Simulation summary

tetragonal Mn3Pt (P-4m2, No. 115) by GGA-PBEsol → atomic volume 13 Å³/atom [expt.: Mn3Pt (Pm-3m): volume = 14.08 Å³/atom (diffraction)]
tetragonal HgAl2Te4 (P-42m, No. 111) by mBEEF → enthalpy of formation -0.5 eV atom⁻¹
rhombohedral BaPtGe2 (R-3m, No. 166) by HSEsol → calculated VBM–CBM gap 0.0 eV
tetragonal ScPd5Al4 (P4/mmm, No. 123) by GGA-PBEsol → near-Fermi-level density of states (DOS, window half-width ≈ 0.2 eV) 0.431 states/eV per atom
TeAsI (P3m1) by r2SCAN+D3(BJ) → enthalpy of formation -0.2 eV atom⁻¹
tetragonal MgIn2SiN4 (I-42m, No. 121) by TASK → effective mass of electrons 0.23 m0
hexagonal Ti2InN (P63/mmc, No. 194), uniaxial ε_[1-100] = -2.4%, ε_⊥ = 0 by v2-sregTM → near-Fermi-level density of states (DOS, window half-width ≈ 0.2 eV) 0.495 states/eV per atom
rhombohedral Ge2Si5C5Sn2 (R3m, No. 160) by GGA-PBEsol → calculated VBM–CBM gap 0.0 eV
NpSn3 (P4/mmm), +0.5% biaxial strain in the (100) plane by MGGAC → near-Fermi-level density of states (DOS, window half-width ≈ 0.4 eV) 0.489 states/eV per atom, largest local spin magnetic moment μ_spin 3.805 μB [expt.: unstrained NpSn3 (Pm-3m): ordered moment = 0.28 μB (for Np)]
hexagonal ZrScC4 (P6/mmm, No. 191) by HSE → enthalpy of formation 0.6 eV atom⁻¹
trigonal Pb3SSe2 (P-3m1, No. 164), (0001) biaxial strain, ε = -0.75% by LDA → atomic volume 26 Å³/atom
hexagonal ZrNi2Si (P63/mmc, No. 194) by SevenNet-l3i5 (machine-learned potential) → atomic volume 14 Å³/atom
orthorhombic SiGe11 (C222, No. 21) by optB88-vdW (remark: doubtful: the gap is so narrow that the bands may be crossed or inverted) → calculated VBM–CBM gap 0.1 eV
YHf2Al4 (I4/mmm), -1.6% biaxial strain in the (001) plane by BEEF-vdW → calculated VBM–CBM gap 0.0 eV
rhombohedral V5C4N (R-3m, No. 166) by GGA-PBEsol → second-order elastic constant C33 580.7 GPa, second-order elastic constant C44 239.8 GPa, Voigt-Reuss-Hill Poisson ratio ν_VRH 0.229, longitudinal acoustic velocity (polycrystalline average) 10.13 km s⁻¹, transverse acoustic velocity v_T in polycrystalline form 6.005 km s⁻¹, elastic Debye temperature θ_D 963.7 K
tetragonal UIrGa5 (P4/mmm, No. 123), +1% uniaxial deformation along [100] by PBEsol+SOC → near-Fermi-level density of states (DOS, window half-width ≈ 0.2 eV) 0.667 states/eV per atom
YTaO4 (Cmc21), -1.5% uniaxial strain along [001] by PET-MAD-S 1.6+D3(BJ) (machine-learned potential) → atomic volume 13 Å³/atom [expt.: unstrained YTaO4 (P2/c): volume = 12.25 Å³/atom (diffraction)]
rhombohedral ZrHfO4 (R-3m, No. 166) by r²SCAN → enthalpy of formation -3.8 eV atom⁻¹
monoclinic bismuth sulfide (P21/m, No. 11), with the lattice vectors of Bi2Se3 by HSE → median photon energy of the optical transitions 3.965 eV
cubic Ir3Ge (Fm-3m, No. 225) by LDA (remark: without LO-TO splitting) → highest optical phonon frequency at Γ 151 cm^-1
monoclinic Ti3NbFe (C2/m, No. 12), at 8 GPa by LDA → near-Fermi-level density of states (DOS, window half-width ≈ 0.2 eV) 0.991 states/eV per atom
rhombohedral TaNbS4 (R3m, No. 160) by r2SCAN+D3(BJ) → enthalpy of formation -1.3 eV atom⁻¹
Ag3GeF7 (R3m), +3% uniaxial strain along [11-20], other dimensions held by GGA-PBEsol (remark: doubtful) → directionally averaged hole effective mass (harmonic mean) 3.399 m0
tetragonal K6ZnCdH10 (I-42m, No. 121), (001) biaxial strain, ε_∥ = +2%, ε_⊥ = 0 by GGA-PBEsol → directionally averaged hole effective mass (harmonic mean) 1.904 m0, E_strained − E_unstrained 1.252 meV per atom, mean in-plane stress (negative in compression) 0.678 GPa